## rhombohedral BiAlO3 in R3c, (11-20) surface, 5.4 Å film
PBEsol results
remark: doubtful: it includes the strain energy of another functional's geometry
specific surface energy: 1.23 J/m²

## Al4AsP3O16 in I-4
LDA results
remark: doubtful: it includes the strain energy of another functional's geometry
formation energy from the elements: -2.65 eV/atom

## beta-MoSi2, (0001) facet, d_slab = 8.8 Å
r²SCAN results
E_vac − EF: 4.08 eV
lab value: MoSi2 (I4/mmm): work function = 4.5 eV

## LuF3 in P-3c1, (0001) facet, d_slab = 3.4 Å
PET-MAD-S 1.6+D3(BJ) (machine-learned potential) results
specific surface energy: 0.72 J/m²

## MnPS3 in C2/m, ultrathin sheet, layer number N = 1
r²SCAN+rVV10 results
remark: not the ground state
CBM depth below vacuum: 4.86 eV

## TaSiC2 in P3m1, (11-20) facet, d_slab = 6.4 Å
PBEsol results
E_vac − E_VBM: 4.23 eV

## alpha-GeSe in Pnma, sheet, 4 layers
PBE0@PBE results
E_vac − E_VBM: 5.14 eV
lab value: GeSe (orthorhombic (GeS-type, Pnma)): ionisation energy = 5.47 eV (photoemission)

## Cu3TaSe2S2 in Cmm2
PET-OMAD-S+D3(BJ) (machine-learned potential) results
formation energy from the elements: -0.50 eV/atom